Crystal  Symmetry  System  Theory  Remark  Result  experiment
Hf₂ZrRh  P4/mmm, tetragonal  -1.6% uniaxial strain parallel to [110]  DFT-r2SCAN  -  lowest q = 0 optical phonon frequency ν_opt (minus sign if imaginary) 76.00 cm⁻¹  -
AuAg₂Zn  P4/mmm, tetragonal  -  DFT-r2SCAN  -  calculated Eg 0.0 eV  -
NbTa₂W₃  Cmm2, orthorhombic  -  DFT-PBEsol  without LO-TO splitting  highest-frequency Γ mode without LO–TO splitting 216 cm⁻¹  -
Ge₃Si₂C  P3m1, trigonal  -  GFN1-xTB (tight binding)  -  bulk modulus 86 GPa  -
RbK₂H₃  Immm, orthorhombic  -  DFT-PBEsol  -  atomic volume 24 Å^3/atom  -
NiZnGa  Amm2, orthorhombic  -  r2SCAN+rVV10  -  calculated Eg 0.0 eV  -
RuRhP  F-43m, cubic  -  BLYP  -  second-order elastic constant C44 21.00 GPa; Poisson's ratio from the Hill-averaged bulk and shear moduli 0.382; polycrystalline longitudinal elastic wave velocity vl 5.437 km/s; transverse sound velocity vt of the polycrystalline aggregate 2.373 km/s; elastic-constant Debye temperature TD 322.4 K  -
AgScSe₂  I-42d, tetragonal  -  MS-PBEl  -  atomic volume 28 Å^3/atom  -
Pb₂CdTeO₆  Fm-3m, cubic  -  DFT-PBEsol  -  lowest q = 0 optical phonon frequency ν_opt (minus sign if imaginary) -192.7 cm⁻¹; mean high-frequency relative permittivity 6.106; directionally averaged long-wavelength refractive index 2.471; birefringence n∥ − n⊥ relative to the optic axis 0.000  -
Ga₅AlN₆  Cmmm, orthorhombic  -  DFT-r2SCAN  doubtful  directional harmonic mean hole mass ⟨1/mh*⟩⁻¹ 0.640 m0  -
Ti₂WIn  P4/mmm, tetragonal  +2% uniaxial strain parallel to [110]  optB86b-vdW  -  N(E) within ~0.2 eV of EF 0.669 states/eV per atom; Fermi-surface average of vF 3.264 10⁵ m/s; E(ε) − E(0) 4.055 meV/atom; uniaxial stress (tension positive) 3.877 GPa  -
NbAu₅  Cmmm, orthorhombic  uniaxial ε_[001] = -2.4%, ε⊥ = 0  DFT-r2SCAN  -  mean nearest-neighbour distance 2.780 Å; shortest bond length from Au to its first coordination sphere 2.777 Å; longest center-to-vertex distance in the Au coordination polyhedron 3.023 Å  -
HfNb₃Ga₂N₂  P3m1, trigonal  -  DFT-PBEsol  -  atomic volume 14 Å^3/atom  -
Ag3Cd  Pm-3m  on the lattice of Ag3In  DFT-r2SCAN  -  N(E) within ~0.2 eV of EF 0.267 states/eV per atom; Fermi-surface average of vF 13.24 10⁵ m/s  -
ordered Zr₂PSe₁.₅S₀.₅  Pm, monoclinic  -2.25% uniaxial strain parallel to [100]  HSE06+D3(BJ)  -  calculated Eg 0.0 eV  -
BaCaSn  P4/nmm, tetragonal  -  MS0  -  atomic volume 39 Å^3/atom  -
SrYAgSeTe₂  Cmcm, orthorhombic  -  SevenNet-0 (machine-learned potential)  -  atomic volume 29 Å^3/atom  -
LiLu₂O₃H  Immm, orthorhombic  lattice fixed to that of LiLa₂O₃H  DFT-HSE06  -  calculated Eg 2.9 eV  -
Mg3ScGaO6  R3m  -  MACE-MPA-0 (machine-learned potential)  -  second-order elastic constant C44 55.91 GPa; Poisson's ratio from the Hill-averaged bulk and shear moduli 0.325; polycrystalline longitudinal elastic wave velocity vl 7.725 km/s; transverse sound velocity vt of the polycrystalline aggregate 3.931 km/s; elastic-constant Debye temperature TD 574.4 K  -
ZnHfS₃  R-3c, rhombohedral  -  r2SCAN+D3(BJ)-ATM  -  conduction-band effective mass 0.42 m0  -
TlAlCl₂F₄  C2/m, monoclinic  lattice fixed to that of TlGaCl₂F₄  DFT (LDA)  -  calculated Eg 1.4 eV  -
bcc sodium  -  under biaxial strain of -1.5% in the (111) plane  rVV10  doubtful: the k-mesh, or the interpolation on it, may be too coarse  atomic volume 34 Å^3/atom  unstrained Na (Im-3m): volume 37.71 Å³/atom (5 K, diffraction)
Cd₄Hg₂STe₅  P3m1, trigonal  -  Stillinger-Weber (force field)  -  second-order elastic constant C44 17.34 GPa; Poisson's ratio from the Hill-averaged bulk and shear moduli 0.314; polycrystalline longitudinal elastic wave velocity vl 3.310 km/s; transverse sound velocity vt of the polycrystalline aggregate 1.722 km/s; elastic-constant Debye temperature TD 180.3 K  -
NbW₃Al₄  Pm, monoclinic  -  MACE-MPA-0 (machine-learned potential)  -  modulus of rigidity (Hill average) 49.77 GPa; VRH Young's modulus 136.9 GPa; Poisson's ratio from the Hill-averaged bulk and shear moduli 0.376; polycrystalline longitudinal elastic wave velocity vl 4.975 km/s; transverse sound velocity vt of the polycrystalline aggregate 2.221 km/s; elastic-constant Debye temperature TD 299.4 K  -